Computed values

At the r2SCAN+U level, cobalt metaphosphate [C2] shows a formation energy of -2.20 eV per atom. At the DFT-r2SCAN level, Cs3YBr6 [P21/c] shows a formation energy of -2.13 eV per atom. At the r2SCAN+U level, Na2NiIO6 [P2_1/c] shows a density of 4.92 g/cm³, an energy above competing phases of 110 meV/atom and a states at Fermi level of 0.64 per eV per atom. According to r2SCAN+rVV10, CaIn2O4 [Fd-3m] has a volume of 14.2 Å³ per atom. According to DFT-r2SCAN, Ba3Rh2O7 [I4/mmm] (remark: the magnetic order is undecided) has a magnetic moment of 0.00 μB per atom. According to DFT-HSE06, WZ indium phosphide has a theoretical band gap of 1.44 eV. When InP (P63mc) is measured, the band gap is 1.42 eV (nanostructure, 300 K, photoluminescence). According to HSEsol, LiBaBr3 [Pnma] has a volume of 27.6 Å³ per atom. At the r2SCAN+U level, Na2MnO3 [Fddd] shows a formation energy of -1.93 eV per atom.